Calculated properties

Formula  Symmetry  System  Method  Remark  Result  measured
barium calcium manganese oxide (BaCaMnO4)  I4mm, tetragonal  -  HSE06  -  highest spin moment of any atom 2.700 μB  -
sodium manganese oxide (NaMnO2)  P2/c, monoclinic  -  PBEsol  -  highest spin moment of any atom 3.432 μB  NaMnO2 (C2/m): ordered moment 2.92 μB (for Mn, neutron powder diffraction)
scandium bismuth iron oxide (ScBiFe2O6)  R3, rhombohedral  AFM, alternating (0001) planes  rVV10+U  -  highest spin moment of any atom 4.168 μB  -
gadolinium silver sulfide (GdAgS2)  R-3m, rhombohedral  -  HSE06  -  highest spin moment of any atom 6.861 μB  -
barium uranium nickel oxide (Ba2UNiO6)  Fm-3m, cubic  -  PBEsol  -  highest spin moment of any atom 1.460 μB  -
Cu2MnSiSSe3  Cm, monoclinic  -  PBEsol+U  -  highest spin moment of any atom 4.529 μB  -
Eu2Y4FeCu  Pmc21  -  PBE+U  -  highest spin moment of any atom 6.800 μB  -
La6Mn2InGaS14  P3, trigonal  AFM, alternating (0001) planes  PBEsol  -  highest spin moment of any atom 4.014 μB; ΔE vs. FM start -189.2 meV per Mn atom  -
hexagonal CsVCl3  -  -  HLE17  -  highest spin moment of any atom 2.788 μB  ordered moment 1.9 μB (CsNiCl3 type, single crystal, for V, extrapolated to 0 K)
KV2S2O  P4/mmm, tetragonal  +1.6% biaxial strain parallel to (001)  HSE03  -  highest spin moment of any atom 1.795 μB  -
manganese bromide (MnBr2)  P4/nbm, tetragonal  -  PBEsol  doubtful: differences from other cells or methods may come from unequal k-meshes, smearings or other settings  highest spin moment of any atom 4.537 μB  MnBr2 (CdI2 type, P-3m1): ordered moment 5 μB (for Mn)
BaCaRuInO6  F-43m, cubic  using the BaCaRuAlO6 cell parameters  HSE06  -  highest spin moment of any atom 1.734 μB  -
tungsten vanadium chromium nitride (W3VCrN5)  R3m, rhombohedral  1.5 GPa  HSE12s  not the ground state  highest spin moment of any atom 2.611 μB  -
lithium lutetium nickel silicide (LiLuNiSi)  F-43m, cubic  using the LiScNiSi cell parameters  LDA  -  highest spin moment of any atom 0.000 μB  -
Na2SrMnP2O8  P-3m1, trigonal  -  revTPSS  -  highest spin moment of any atom 4.482 μB  -
titanium vanadium chromium nitride (TiVCr2N4)  Pmm2, orthorhombic  -  HSE06  doubtful  highest spin moment of any atom 2.652 μB  -
CoAu7Si2  I4/mmm  -  LDA  -  highest spin moment of any atom 1.896 μB  -
ludlockite PbFe4As10O22  -  +0.5% biaxial strain parallel to (001)  LDA  not the ground state  highest spin moment of any atom 4.136 μB  -
C14H26NiO6  P-1, triclinic  -  r2SCAN+rVV10  -  highest spin moment of any atom 1.688 μB  -
Cs4IrS4  C2/m  +1.5% uniaxial strain along [100]  revPBE0  not the ground state  highest spin moment of any atom 1.498 μB  -
C14H16Cu2N8S4  P-1  at 2 GPa  rVV10  -  highest spin moment of any atom 0.449 μB  -
UO2Br  Cmcm, orthorhombic  +1.6% axial strain in the [100] direction  vdW-DF2  -  highest spin moment of any atom 1.075 μB; strain-induced change in total energy 5.146 meV per atom; stress along the uniaxial loading direction (positive for tension) 4.626 GPa  -
GdSH  P4/nmm, tetragonal  -  B3PW91  -  highest spin moment of any atom 6.853 μB  -
intermetallic YbMnIn5  P4/mmm, tetragonal  -  PBEsol  4f moments left out  highest spin moment of any atom 3.013 μB  -